compound, space group, case, experimental value, method, remark, result
SrB2S4, R-3, +1% (0001) biaxial strain, "unstrained SrB2S4 (R-3): a = 8.605, c = 21.542 Å (diffraction)", hybrid DFT (HSE06), -, lattice parameter a 8.752 Å; lattice parameter c 22.03 Å; density ρ 2.429 g/cm3; mean nearest-neighbour distance 1.986 Å; minimum distance from B to its nearest neighbors 1.789 Å; longest B bond length in the first coordination shell 1.810 Å
Li2HfZr3N6, Cm, at 4 GPa, -, hybrid DFT (HSE06), -, mean atomic volume 11.3 Å³/atom
AuCoRu6, Pm-3, -, -, DFT (PBEsol), -, E_form 0.55 eV/atom
CuIr6Fe, P4/mmm, -2.4% [110] uniaxial strain, -, DFT (LDA), -, average DOS within approximately ±0.2 eV of the Fermi level 1.292 states/eV per atom; largest single-site spin moment (m_max) 0.001 μ_B
2Ha-TaSe2, -, "+2.4% [1-100] uniaxial strain, lateral dimensions fixed", -, rVV10, -, average DOS within approximately ±0.2 eV of the Fermi level 0.883 states/eV per atom; strain energy 5.757 meV per atom; longitudinal stress in uniaxial tension (+) or compression (−) 3.286 GPa
Ni2Pd3La, P6/mmm, -, -, DFT (r2SCAN), -, bulk modulus 145 GPa
SiO2, I4_1/amd, -, -, DFT (LDA), -, energy difference ΔE with respect to the P41212 phase 73.61 meV per atom
HfNiSi3, P2/m, -, -, DFT (r2SCAN), -, mean atomic volume 14.7 Å³/atom
AgPt2Sc, P4/mmm, -, -, hybrid DFT (HSE06), -, average DOS within approximately ±0.2 eV of the Fermi level 0.131 states/eV per atom
MgRuIn, Amm2, -1.2% biaxial strain in the (001) plane, -, DFT (r2SCAN), -, lattice parameter a 4.362 Å; length of lattice vector b 3.320 Å; lattice parameter c 13.89 Å; density ρ 7.932 g/cm3; mean nearest-neighbour distance 2.761 Å; minimum distance from In to its nearest neighbors 2.753 Å
Mo8Cr2Ta, C2/m, -, -, DFT (PBEsol), -, E_form 0.02 eV/atom
BaCuPTe4, I-4, -, -, DFT (r2SCAN), doubtful, vt (polycrystal) 1.290 km/s